With DFT-r2SCAN, we obtain for a neutral Ir-on-Mn antisite in Hf3MnIr2 (space group P4/mmm) (24-atom cell, from the pure elements) (remark: doubtful) a defect formation enthalpy ΔHf of -1.3 eV.
Calculations on I_Br (site 2 of 2) in CaH₂PbO₂Br₂ (space group Cm) (1 in every 8 substituted) with BEEF-vdW (remark: doubtful: it includes the strain energy of another functional's geometry) yield a substitutional energy of 0.6 eV.
With DFT-HSE06, we obtain for TaWCo₃ (space group Cc) a calculated VBM–CBM gap of 0.0 eV.
With DFT-PBEsol, we obtain for Mo₄RuRh₇Co₄ (space group Fmm2) a DOS within ~0.4 eV of EF of 0.996 states/eV per atom, a Hill-averaged shear modulus GH of 162.5 GPa, a VRH-averaged elastic modulus E of 412.6 GPa, a highest zone-center phonon frequency of the computed cell of 263.5 cm⁻¹, a MoRu₂Co–MoRh₂Co mixing energy (Pmm2 endmembers as reference) of -1.723 meV per atom and a Voigt-Reuss-Hill Poisson ratio ν_VRH of 0.270.
With BEEF-vdW, we obtain for neutral v_Ag (site 1 of 3) in BaAg₁₂ (space group C2/m) (supercell size: 26 atoms) a DOS within ~0.4 eV of EF of 0.285 states/eV per atom.
With HISS, we obtain for the (100) facet of AgCu₂Al₂ (space group P4/mbm) (film thickness 10.7 Å) a calculated VBM–CBM gap of 0.0 eV.
With SevenNet-0+D3(BJ) (machine-learned potential), we obtain for Na₅HCl₃F (space group Cm) a cell volume per atom of 19 Å^3/atom.
With DFT-PBEsol, we obtain for the (100) facet of TbPd₂Ge₂ (space group I4/mmm) (film thickness 8.4 Å) a DOS within ~0.2 eV of EF of 1.997 states/eV per atom, a spin polarization ratio near the Fermi energy of -71.11 % and a largest local spin magnetic moment μ_spin of 5.811 Bohr magnetons.
Calculations on neutral v_Cu in Ba₂Au₃Cu (space group Fmmm) (36 atoms per supercell, pure elements as reference) with DFT-r2SCAN yield a defect formation enthalpy ΔHf of 0.0 eV.
Calculations on Ga_Zn (site 1 of 3) in YbZn₁₁ (space group I4₁/amd) (1 in every 22 substituted) with DFT-PBEsol yield a DOS within ~0.4 eV of EF of 0.790 states/eV per atom.
With DFT-r2SCAN, we obtain for the (001) surface of CoTi2S4 (space group C2/m) (15.3 Å film) a work function of 5.1 eV.
With vdW-DF2, we obtain for Cu_Pd (site 3 of 3) in Fe₆CoPd₃Ni₂ (space group P4mm) (x_Cu = 16.7%) a DOS within ~0.4 eV of EF of 0.952 states/eV per atom, a spin polarization ratio near the Fermi energy of -56.31 %, a total magnetization of the cell of 39.45 Bohr magnetons and a largest local spin magnetic moment μ_spin of 2.743 Bohr magnetons.
Calculations on neutral As_Cd (4-fold site) in KCd₄As₃ (space group R-3m) (32 atoms per supercell, pure elements as reference) with DFT-r2SCAN yield a defect formation enthalpy ΔHf of 1.7 eV.
With HSE06+D3, we obtain for a sheet of Sb3AsSe6 (space group P21/m) (1 layer) a calculated VBM–CBM gap of 1.2 eV.
Calculations on Cu substituting for Ni (site 3 of 4) in Fe6PtPdNi4 (space group P4mm) (25% Cu) with mBEEF yield a DOS within ~0.4 eV of EF of 0.641 states/eV per atom, a spin polarization ratio near the Fermi energy of -53.95 %, a total magnetization of the cell of 20.16 Bohr magnetons and a largest local spin magnetic moment μ_spin of 3.000 Bohr magnetons.
Calculations on the (0001) facet of In₂Te (space group P-3m1) (film thickness 22.1 Å) with DFT-PBEsol yield a specific surface energy of 0.4 J/m².
Calculations on Fe substituting for Ni in MgCeNi4 (space group F-43m) (1 in 32) with DFT-PBEsol yield a unit-cell edge length a of 6.931 Å, an average distance from the impurity site to the 6 nearest atoms of 2.430 Å and a lattice volume change on a per-atom basis of 0.233 %.
Calculations on the (110) facet of Mg₂AuAg (space group Fm-3m) (film thickness 13.9 Å) with DFT-HSE06 (remark: doubtful: it includes the strain energy of another functional's geometry) yield a specific surface energy of 0.9 J/m².
With r2SCAN+SOC, we obtain for the (11-20) facet of Nb₄GeC₂Sb (space group P-6m2) (film thickness 6.5 Å) (remark: doubtful: it includes the strain energy of another functional's geometry) a specific surface energy of 2.1 J/m².
Calculations on Zr substituting for Ca in CaMnRuGe2 (space group I-4m2) (1 in 5) with PBEsol+DMFT yield a maximum dynamically screened moment of a d shell in the paramagnetic state of 3.034 Bohr magnetons and a maximum instantaneous local moment of a d shell of 3.293 Bohr magnetons.
With DFT (LDA), we obtain for Hf₂ZrSnS₈ (space group C2/m) (remark: doubtful: it includes the strain energy of another functional's geometry) a formation energy of -1.5 eV per atom.
With r2SCAN+D3(BJ), we obtain for In₂Ga₂SSe₃ (space group Pm) a unit-cell edge length a of 6.668 Å, a b-axis length of 3.839 Å and a c-axis lattice parameter of 16.37 Å.
Calculations on BaAlAs₂O₈ (space group P-3m1) with MACE-MPA-0 (machine-learned potential) yield a C44 of 20.14 GPa, a highest zone-center phonon frequency of the computed cell of 870.6 cm⁻¹, a Voigt-Reuss-Hill Poisson ratio ν_VRH of 0.315, a polycrystalline longitudinal sound velocity of 5.249 km/s, an aggregate shear-wave velocity VS of 2.726 km/s and a Debye temperature (elastic) of 362.6 K.
With vdW-DF2, we obtain for As_P in BaSiP₂O₈ (space group C2/m) (1 in every 8 substituted) a calculated largest energy gap near the Fermi level of 4.854 eV and a calculated energy of the lowest unoccupied state relative to the highest occupied state of 4.854 eV.
With PBEsol+DMFT, we obtain for the (100) facet of SrMnRhGe₂ (space group I-4m2) (film thickness 6.2 Å) a maximum dynamically screened moment of a d shell in the paramagnetic state of 3.448 Bohr magnetons and a maximum instantaneous local moment of a d shell of 3.598 Bohr magnetons.
With DFT-HSE06, we obtain for Sc3FeSi3 (space group C2/m) a DOS within ~0.4 eV of EF of 0.411 states/eV per atom.
With MACE-MPA-0 (machine-learned potential), we obtain for neutral v_Sc (13-fold site) in Sc₂Ni₃Sn₂ (space group R3m) (28 atoms per supercell, pure elements as reference) a defect formation enthalpy ΔHf of 3.2 eV.
With PBE0@PBE, we obtain for the (10-10) facet of wurtzite CdTe (film thickness 11.9 Å) a calculated minimum direct energy gap of 2.592 eV. In the lab, CdTe (P63mc) shows a band gap of 1.47 eV (film, UV-Vis absorption).
With DFT-r2SCAN, we obtain for neutral v_Mo (site 2 of 2) in MgMo₄Ir₅ (space group P4/mmm) (supercell size: 40 atoms) a mean radial shift ⟨Δr⟩ of the defect's first neighbours (negative if inward) of -0.054 Å and a maximum atomic displacement in the host lattice of 0.182 Å.
Calculations on LuFe4B (space group P6/mmm) with DFT-PBEsol yield a DOS within ~0.4 eV of EF of 0.866 states/eV per atom, a spin polarization ratio near the Fermi energy of -18.04 % and a largest local spin magnetic moment μ_spin of 2.261 Bohr magnetons.
Calculations on neutral v_Ru in MgSc₂Ru₄Al (space group P4/mmm) (supercell size: 32 atoms) with DFT-PBEsol yield a DOS within ~0.4 eV of EF of 0.986 states/eV per atom.
Calculations on PtCuAl₆ (space group Pmmm) with DFT-r2SCAN (remark: doubtful) yield a DOS within ~0.4 eV of EF of 0.345 states/eV per atom.